First-principles data

ordered Hf0.4Zr0.4Ti0.2N in R-3m by WC => formation energy -2.17 eV/atom
wurtzite CdSe, biaxial ε∥ = +2.4%, (0001) plane by GGA-PBE => hole mass (harmonic mean over directions) 0.146 m_e, energy relative to the unstrained cell 7.408 meV/atom, mean in-plane stress, positive in tension 1.759 GPa; vs measured: unstrained CdSe (P63mc): hole mass 0.6 m_e
Al2 Ge2 Te5 in P-3m1 by LDA => formation energy -0.24 eV/atom
Ga3 P1 Sb2 in Imm2 by GW (G₀W₀@PBE) => theoretical smallest direct gap 0.859 eV
ordered Mg0.5Zn0.5Cl2, 2D sheet by GGA-PBEsol => ionization energy 7.85 eV
Hf1 S8 Sn2 V1 in C2/m by MACE-MPA-0 (machine-learned potential) => shear modulus (Hill average) 22.72 GPa, Young's modulus (Hill average) 57.83 GPa
BaSrZr2O6 in P4/mmm by r²SCAN => theoretical band gap 3.79 eV
NiAs-type PtSb in P6_3/mmc, biaxial ε∥ = -1%, (11-20) plane by LDA (VWN) => density of states within about 0.2 eV of the Fermi level 0.463 states/eV per atom
Co1 Ru7 in Amm2, -0.5% [001] uniaxial strain by PET-OMat-S (machine-learned potential) => energy relative to the unstrained cell 0.407 meV/atom, uniaxial stress, positive in tension -2.042 GPa
Heusler MnFe2Al by LDA (remark: not the ground state) => volume 10.6 Å³/atom
α-BiB3O6 by GGA-PBEsol => lattice constant a 7.018 Å, lattice constant c 6.565 Å, density 4.834 g/cm³, mean distance to the nearest neighbour 1.452 Å, β of the conventional cell 105.2 °, shortest distance from Bi to its first shell of neighbours 2.132 Å; vs measured: a = 7.12, b = 4.995, c = 6.508 Å (four-circle X-ray diffraction, on the paper's own axes), density 4.9 g/cm³
Ag1 Al1 Li2 N2 in Pmn2_1, P = 12 GPa by PET-OMat-S (machine-learned potential) => volume 9.7 Å³/atom
C2 N3 Ta1 Ti4 in R3m by GFN1-xTB (tight binding) => volume 9.0 Å³/atom
VSiC2 in P63mc by SevenNet-l3i5 (machine-learned potential) => lowest optical phonon at the zone centre (negative if imaginary) 92.30 cm⁻¹
ordered Ge1.5Si1.5N4 in Pm, biaxial ε∥ = -1%, (100) plane by HSE06@PBE => theoretical smallest direct gap 4.983 eV
TaCoAl10 in R-3, -1.6% biaxial strain in the (0001) plane by GGA-PBEsol => strain normal to the (0001) plane 0.883 %
C1 Dy2 F2 in P-3m1 by SevenNet-l3i5 (machine-learned potential) => formation energy -2.48 eV/atom
ordered Sc0.5Al0.25In0.25N in Fmmm by GGA-PBEsol => volume 10.9 Å³/atom
C1 F1 K1 O3 Sr1 in P-6m2, +4.5% axial strain along [0001] at fixed cross-section by LDA => energy relative to the unstrained cell 11.37 meV/atom, uniaxial stress, positive in tension 4.989 GPa
ordered ZnSn0.5Ge0.5O3 in C2/m, -1% [001] uniaxial strain by r²SCAN => theoretical smallest direct gap 2.217 eV
K1 La1 O6 Sc1 Ta1 in P4mm by GGA-PBEsol => density 6.331 g/cm³, mean distance to the nearest neighbour 2.127 Å, lattice constant a 4.000 Å, lattice constant c 8.196 Å, mean distance from the Sc site to its 6 nearest neighbours 2.078 Å
NaFeTi2F11 in C2/m by r²SCAN => largest spin moment on one atom 3.790 μB
Li2 Sn1 in Fm-3m by GGA-PBEsol => density 3.216 g/cm³, mean distance to the nearest neighbour 2.812 Å, lattice constant a 6.494 Å, mean distance from the Li site to its 4 nearest neighbours 2.812 Å
TaGe in Cmmm by r²SCAN => density 10.89 g/cm³, mean distance to the nearest neighbour 2.594 Å, lattice constant a 2.965 Å, lattice constant b 5.028 Å, lattice constant c 5.189 Å, mean distance from the Ta site to its 4 nearest neighbours 2.756 Å